First-principles data

Q: What does PBE+D3(BJ) give for Cu$_2$ZnSnO$_4$ (space group P4mm) (under 6 GPa)?
A: The volume is 12.2 Å³ per atom.

Task: estimate the DFT-r2SCAN result for molybdenum tetraboride (space group Immm).
Answer: formation energy -0.17 eV per atom

Task: estimate the GFN1-xTB (tight binding) result for Hf$_2$Ti$_5$N$_7$ (space group Immm) (remark: without LO-TO splitting).
Answer: highest zone-center phonon 505 cm⁻¹

Q: What does DFT (LDA) give for B2 CuZr (ε = +1% along [110], all other strain components zero)?
A: The density of states within about 0.2 eV of the Fermi level is 1.292 states/eV per atom, the mean Fermi velocity is 3.197 10⁵ m/s, the energy relative to the unstrained cell is 1.103 meV/atom and the uniaxial stress, positive in tension is 1.981 GPa.

Q: What does MACE-MPA-0+D3(BJ) (machine-learned potential) give for Lu3TaO7 (space group Cmmm)?
A: The formation energy is -3.63 eV per atom.

Q: What does GW (G₀W₀@PBEsol) give for Ga$_5$AlN$_6$ (space group R3) (+1% [0001] uniaxial strain)?
A: The theoretical band gap is 3.47 eV.

Task: estimate the DFT-PBE result for aluminum tantalate (space group I4$_1$/a).
Answer: density 7.647 g/cm³, mean distance to the nearest neighbour 1.836 Å, lattice constant a 4.805 Å, lattice constant c 10.23 Å and shortest distance from Al to another atom 1.799 Å
In the lab, AlTaO4 (alumotantite, Pbcn) shows a density of 7.47 g/cm³.

Q: What does MACE-MPA-0 (machine-learned potential) give for Sc2In3Ga3O12 (space group R3)?
A: The lowest optical phonon at the zone centre (negative if imaginary) is 99.67 cm⁻¹.

Q: What does DFT-PBEsol give for Ga3Al2P3As2 (space group R3m)?
A: The lattice constant a is 3.916 Å, the lattice constant c is 47.94 Å, the density is 3.958 g/cm³, the mean distance to the nearest neighbour is 2.383 Å, the shortest distance from Al to its first shell of neighbours is 2.367 Å and the longest distance from Al to its first shell of neighbours is 2.422 Å.

Q: What does DFT-PBE give for high quartz (silica)?
A: The lowest optical phonon at the zone centre (negative if imaginary) is -55.23 cm⁻¹.

Task: estimate the DFT-PBE result for MgCd$_2$HgSe$_4$ (space group Pmm2) (+3% [010] uniaxial strain).
Answer: longest distance from Hg to its first shell of neighbours 2.730 Å and mean transverse strain -1.029 %

Task: estimate the DFT (LDA) result for NbPI (space group P3m1).
Answer: volume 21.9 Å³ per atom

Task: estimate the DFT-PBEsol result for SnSi$_4$Ge$_5$ (space group I$\bar{4}$m2) (+2% [001] uniaxial strain).
Answer: volume 22.7 Å³ per atom

Q: What does DFT-r2SCAN give for AgZr$_2$ (space group I4/mmm) (remark: without LO-TO splitting)?
A: The highest zone-center phonon is 207 cm⁻¹.

Task: estimate the GW (G₀W₀@PBE) result for MgZnO$_2$ (space group P$\bar{4}$m2).
Answer: theoretical band gap 3.76 eV
Experiment gives MgZnO2 (alloy, P63mc) a band gap of 4.5 eV (film).

Q: What does PBE+U give for CsCu$_3$O$_2$ (space group P$\bar{3}$m1) (remark: without LO-TO splitting)?
A: The highest zone-center phonon is 591 cm⁻¹.

Task: estimate the DFT-PBEsol result for InBiSb$_2$ (space group P$\bar{4}$m2) (remark: without LO-TO splitting).
Answer: highest zone-center phonon 156 cm⁻¹

Task: estimate the DFT-r2SCAN result for In2YAlN4 (space group P3m1).
Answer: theoretical band gap 1.18 eV

Q: What does PET-OMAD-S (machine-learned potential) give for copper(II) selenide (space group P6$_3$mc) (remark: doubtful: it includes the strain energy of another functional's geometry)?
A: The formation energy is -0.08 eV per atom.
Experimentally, CuSe (P63/mmc) has a formation enthalpy of -0.205 eV/atom (298 K).

Q: What does PET-MAD-S 1.6+D3(BJ) (machine-learned potential) give for Cs$_2$TaNbS$_6$ (space group Fm$\bar{3}$m) (remark: without LO-TO splitting)?
A: The highest zone-center phonon is 446 cm⁻¹.

Q: What does DFT-r2SCAN give for CsH2PO4 (space group P21) (-2.4% biaxial strain in the (001) plane)?
A: The static dielectric constant is 5.6.
When unstrained CsH2PO4 (P21/m) is measured, the static permittivity is 6.15 (285 K, at 9.5 GHz).

Q: What does DFT-r2SCAN give for a free-standing 2D crystal of antimony triiodide?
A: The electron affinity is 3.92 eV.

Q: What does DFT-PBEsol give for Nb$_6$CoCu (space group Pm$\bar{3}$) (at the lattice parameters of Mo$_6$CoCu) (remark: doubtful: the average over energy may be far from the value at the Fermi level itself, and can even change the other way)?
A: The density of states within about 0.2 eV of the Fermi level is 0.900 states/eV per atom.

Q: What does MACE-MPA-0+D3(BJ) (machine-learned potential) give for wurtzite cadmium telluride (space group P6$_3$mc) (-1% [0001] uniaxial strain)?
A: The energy relative to the unstrained cell is 0.544 meV/atom and the uniaxial stress, positive in tension is -0.493 GPa.

Task: estimate the MACE-MPA-0 (machine-learned potential) result for In$_2$AlGaSbAs$_3$ (space group R3m) (remark: without LO-TO splitting).
Answer: highest zone-center phonon 342 cm⁻¹

Q: What does PBE+D3(BJ) give for AlAsS$_2$Se$_2$ (space group P$\bar{4}$) (+1% [110] uniaxial strain) (remark: doubtful: the differences between the cells may be largely numerical noise or rounding)?
A: The hole mass (harmonic mean over directions) is 0.650 m_e.

Q: What does DFT (LDA) give for GeSi2N4 (space group R3m) (+2.4% biaxial strain in the (11-20) plane) (remark: doubtful)?
A: The energy relative to the unstrained cell is 21.09 meV/atom.

Q: What does DFT-PBE give for a free-standing 2D crystal of Bi$_2$InSbTe$_6$ (biaxial strain ε$_∥$ = +1%)?
A: The theoretical smallest direct gap is 0.877 eV.

Q: What does DFT-PBE give for Fe$_2$CoPt (space group Amm2) (+1.5% [001] uniaxial strain)?
A: The magnetic moment is 1.89 μB per atom.

Q: What does DFT (LDA) give for Ag6InSn (space group P4/mmm) (-1.5% biaxial strain in the (001) plane)?
A: The mean in-plane stress, positive in tension is -1.506 GPa.

Q: What does DFT-PBE give for TiCoMoAl (space group F$\bar{4}$3m) (at the lattice parameters of TiWMoAl) (remark: doubtful)?
A: The mean Fermi velocity is 2.494 10⁵ m/s.

Q: What does GFN1-xTB (tight binding) give for SbB$_3$N$_4$ (space group Pmm2) (at the lattice parameters of AlB$_3$N$_4$) (remark: doubtful: it relaxed to a cell whose proportions differ from the given one's by over 8%)?
A: The density of states within about 0.2 eV of the Fermi level is 0.458 states/eV per atom.